r²SCAN gives Al10 Cu1 Ir1 W4 [P4/mmm] an a-axis length of 5.345 Å and a lattice parameter c of 8.225 Å.
r2SCAN+D3(BJ) predicts that Cl substituting for Se (site 4 of 4) in In3GaTe2Se2 [P3m1] (1 in 12) has an a-axis length of 4.130 Å, a lattice parameter c of 34.04 Å, a doped-site bond distance d_avg, averaged over the 3 nearest neighbours of 2.709 Å and a relative change in mean atomic volume of 0.669 %.
r²SCAN gives Ag1 Al3 Ge2 La3 [P31m] an a-axis length of 7.364 Å and a lattice parameter c of 4.479 Å.
r²SCAN predicts that Ag1 Au1 Ba1 Mg1 [R3m] has an a-axis length of 4.769 Å, a lattice parameter c of 16.88 Å, a mass per unit volume of 6.987 g/cm^3, a mean distance to the closest neighbouring atom of 2.940 Å and a separation of the closest pair of atoms of 2.792 Å.
r²SCAN predicts that Ni1 Zn3 Zr1 [P-1] has an a-axis length of 4.001 Å, a lattice parameter b of 5.946 Å and a lattice parameter c of 6.443 Å.
r2SCAN+D3(BJ) gives Br1 I1 Zr1 [Cm] (remark: doubtful: two programs disagree under rVV10) an a-axis length of 15.02 Å.
HSE06 gives Ga-site In (site 2 of 5) in ordered Ga0.625Al0.375N [Pm] (20% In) an a-axis length of 5.167 Å, a lattice parameter b of 3.190 Å, a lattice parameter c of 11.11 Å, a doped-site bond distance d_avg, averaged over the 4 nearest neighbours of 2.106 Å and a relative change in mean atomic volume of 4.098 %.
r²SCAN predicts that In-site Be in Ag1 In1 Se2 [R-3m] (1 in 7) has an a-axis length of 3.959 Å, a lattice parameter c of 19.99 Å, a doped-site bond distance d_avg, averaged over the 6 nearest neighbours of 2.668 Å and a relative change in mean atomic volume of -0.535 %.
r2SCAN+D3(BJ) predicts that Ta5Se2 [I4/mmm] has an a-axis length of 3.352 Å, a lattice parameter c of 23.27 Å, a mass per unit volume of 13.50 g/cm^3, a mean distance to the closest neighbouring atom of 2.747 Å and a mean layer spacing of 11.64 Å.
r²SCAN gives AlBAs2 [R3m] an a-axis length of 3.695 Å and a lattice parameter c of 36.97 Å.
r²SCAN gives Ga4 Hf1 V2 [I4/mmm] an a-axis length of 6.405 Å and a lattice parameter c of 5.148 Å. Experiment gives Ga4 Hf1 V2 (I4/mmm) a = 6.432, c = 5.19 Å.
r2SCAN+D3(BJ) predicts that Ni-site Ti in CdI2-type NiO2 (1 in 9) has an a-axis length of 2.800 Å, a lattice parameter c of 4.387 Å, a doped-site bond distance d_avg, averaged over the 6 nearest neighbours of 1.953 Å and a relative change in mean atomic volume of 2.209 %.
r²SCAN gives In-site Hg in As1 In1 (1 in 16) an a-axis length of 6.105 Å, a doped-site bond distance d_avg, averaged over the 4 nearest neighbours of 2.637 Å and a relative change in mean atomic volume of -0.144 %.
r²SCAN predicts that Ba2Zn4In3Sn [C222] has an a-axis length of 6.639 Å, a lattice parameter b of 6.647 Å and a lattice parameter c of 11.57 Å.
r²SCAN predicts that VPd3 [Pm-3m] (remark: not the ground state) has an a-axis length of 3.882 Å.
r²SCAN predicts that Cu-site Cd in Cu1 F6 Pd1 [R-3] (1 in 4) has an a-axis length of 4.946 Å, a lattice parameter c of 13.86 Å, a doped-site bond distance d_avg, averaged over the 6 nearest neighbours of 2.193 Å and a relative change in mean atomic volume of 2.024 %.